At the DFT (PBE) level, Al2Ga3Sb2As3 (No. 44) shows a heat of formation of -0.29 eV atom⁻¹.
According to DFT (LDA), WSnSe4 (P3m1) (remark: doubtful: it includes the strain energy of another functional's geometry) has a heat of formation of -0.18 eV atom⁻¹.
According to rSCAN, Sr2N (No. 166) (remark: doubtful: it includes the strain energy of another functional's geometry) has a heat of formation of -0.70 eV atom⁻¹.
According to PET-OMAD-S+D3(BJ) (machine-learned potential), InGaY2N4 (P-42m) has a heat of formation of -0.91 eV atom⁻¹.
At the vdW-DF level, Hf2CaSnO6 (No. 38) shows a heat of formation of -3.21 eV atom⁻¹.
According to PET-OMat-S (machine-learned potential), WTiZrC (No. 187) has a heat of formation of -0.22 eV atom⁻¹.
At the PET-OMat-S (machine-learned potential) level, a 2D form of BiSbSTe2 shows a heat of formation of -0.19 eV atom⁻¹.
At the WC level, CuGaO2 (R3m) shows a heat of formation of -1.09 eV atom⁻¹.
At the DFT (r2SCAN) level, AuInSb2 (No. 156) shows a heat of formation of 0.02 eV atom⁻¹.
According to DFT (PBE), RbHgCl3 (Pm-3m) has a heat of formation of -1.15 eV atom⁻¹.
At the DFT (r2SCAN) level, NiPtRu2 (No. 65) (remark: doubtful: it includes the strain energy of another functional's geometry) shows a heat of formation of 0.17 eV atom⁻¹.
At the DFT (r2SCAN) level, Sc2IrLi (No. 225) shows a heat of formation of -0.71 eV atom⁻¹.
At the PBE+D3(BJ) level, Al3Ga3As2Sb4 (No. 8) shows a heat of formation of -0.16 eV atom⁻¹.
At the MACE-MPA-0 (machine-learned potential) level, ZnInCdPd (No. 99) shows a heat of formation of -0.21 eV atom⁻¹.
At the DFT (LDA) level, TiSi (P63/mmc) shows a heat of formation of -0.42 eV atom⁻¹. When TiSi (Pnma) is measured, the formation enthalpy is -39.2 kcal/mol (298 K).
According to PET-MAD-S 1.6 (machine-learned potential), Ga4TeSe3 (No. 164) (ordered P-3m1 structure with 0% unlike-atom pairs) (remark: doubtful: it includes the strain energy of another functional's geometry) has a heat of formation of -0.61 eV atom⁻¹.
According to DFT (r2SCAN), Li2AgAl (F-43m) has a heat of formation of -0.23 eV atom⁻¹.
At the TPSS level, Cu2ZnP2 (No. 139) (remark: doubtful: it includes the strain energy of another functional's geometry) shows a heat of formation of 0.13 eV atom⁻¹.
According to LAK, Ni4PdCoFe2 (No. 12) (remark: doubtful: it includes the strain energy of another functional's geometry) has a heat of formation of -0.08 eV atom⁻¹.
At the MACE-MPA-0 (machine-learned potential) level, Mg2Y (No. 194) shows a heat of formation of -0.09 eV atom⁻¹. In experiments on Mg2Y (P63/mmc), the formation enthalpy is -42.61 kJ/mol, or -0.1472 eV/atom (calorimetry).
According to SevenNet-0 (machine-learned potential), GeSiO4 (P3) (P3 order with 62% unlike pairs) has a heat of formation of -2.23 eV atom⁻¹.
At the DFT (PBE) level, MoSnLi2O6 (No. 146) shows a heat of formation of -1.92 eV atom⁻¹.
According to DFT (r2SCAN), Al2Ir (No. 139) has a heat of formation of -0.78 eV atom⁻¹.
According to optB88-vdW, HfTiCN (No. 123) has a heat of formation of -1.62 eV atom⁻¹.